Calculated properties

- CuZr (space group Pm-3m), (111) biaxial strain, ε = +3%: DFT (r2SCAN) atomic volume 17.8 Å3/atom
- CdSiMoO₆ (space group P312): LDA+U atomic volume 10.9 Å3/atom
- C15 CaPd₂: DFT (r2SCAN) atomic volume 18.9 Å3/atom
- Pb₂Pd₃Ge (space group R-3m): DFT (r2SCAN) atomic volume 19.1 Å3/atom
- wurtzite MgTe (space group P63mc): PET-OMat-S (machine-learned potential) atomic volume 34.5 Å3/atom; vs measured: volume 33.00 Å³/atom (diffraction)
- rock-salt CdTe (space group Fm-3m): PET-OMat-S (machine-learned potential) atomic volume 28.9 Å3/atom; vs measured: CdTe (F-43m): volume 34.01 Å³/atom (diffraction)
- zircon ThGeO₄, uniaxially strained by -1% along [100]: r2SCAN+rVV10 atomic volume 14.2 Å3/atom; vs measured: unstrained ThGeO4 (I41/amd): volume 14.24 Å³/atom (diffraction)
- Ti₆VSiC₄ (space group P-6m2), (10-10) biaxial strain, ε = +3%: DFT (PBEsol) atomic volume 12.4 Å3/atom
- BiTiO₃ (space group Pm-3m): LAK atomic volume 12.7 Å3/atom
- Pd4Au3Ag (space group C2/m), -1.5% biaxial strain in the (100) plane: DFT (PBE) atomic volume 16.4 Å3/atom
- CrFeGe (space group P-62m): DFT (PBEsol) atomic volume 12.3 Å3/atom
- CdSn2ZnO4 (space group P4mm): PBE+D3(BJ) atomic volume 17.0 Å3/atom